Computed values

Compound	Symmetry	Case	Theory	Remark	Calculated energy gap [eV]	experiment
Cr₂Co₃Ir₃	Fmmm	-	DFT-PBEsol	doubtful	0.00	-
Zn2Al2SiGeO8F2	C2	-	DFT-r2SCAN	-	4.03	-
double perovskite Ba2YSbO6	Fm-3m	-	DD-RSH-CAM	-	7.04	-
Sc₂O₃	Pbca	+1.2% biaxial strain in the (100) plane	DFT-r2SCAN	-	4.42	unstrained Sc2O3 (cubic, Ia-3): band gap = 6.0 eV
LiAc₂OsSe₆	Fm3̄m	-	DFT-HSE06	-	0.00	-
Cs2PbTe2	Ibam	-2.4% biaxial strain in the (001) plane	B1WC	-	2.32	-
Ta4Nb7	P-1	at 9 GPa	DFT-PBEsol	-	0.00	-
VCu3	P63/mmc	-	WC	-	0.00	-
NbCo₃Si₄	R3	-	BLYP	-	0.00	-
C10H6Cl2N2S2	P-1	at 4 GPa	optB88-vdW	-	2.00	-
CaTiF₅	Immm	-	DFT-HSE06	not the ground state	3.38	-
In2SSe2	Cc	-	DFT-PBEsol	-	0.87	-
Ti5Fe4Au	P4/mmm	-	SG4	-	0.00	-
orthorhombic L-cysteine (C₃H₇NO₂S)	-	-	rVV10	-	4.47	optical gap = 4.62 eV (powder, UV transmission in KBr pellet)
HfSn₃TeS₇	Pm	-	HSE06+D3(BJ)	-	0.00	-
ordered Sc₀.₂₅In₀.₅Ga₀.₂₅N	Cmmm	-	B1WC	-	1.92	-
1T-Lu2CCl2	P-3m1	-	HSE06+D3(BJ)	-	1.62	-
Y₂AuPd₃	P4mm	+1% uniaxial strain along [100]	HISS	-	0.00	-
Ti3WO8	Immm	-	PBEsol+U	-	0.00	-
Sr₂CaSe₃	Cmcm	+2.25% shear strain between [001] and [010]	DFT-HSE06	-	2.63	-
VCrN	P3̄1m	-	DFT-PBEsol	-	0.00	-
Sc3Hf2N4	R-3m	+1% uniaxial strain along [0001]	DFT-HSE06	-	0.00	-
Zr₅Ru₄In	P4/mmm	+2.4% uniaxial strain along [100], other dimensions held	DFT-PBEsol	-	0.00	-
cubic GaN	-	-2.4% uniaxial strain along [110], other dimensions held	SCAN	-	2.31	unstrained GaN (zincblende, F-43m): band gap = 3.3 eV (0 K, direct)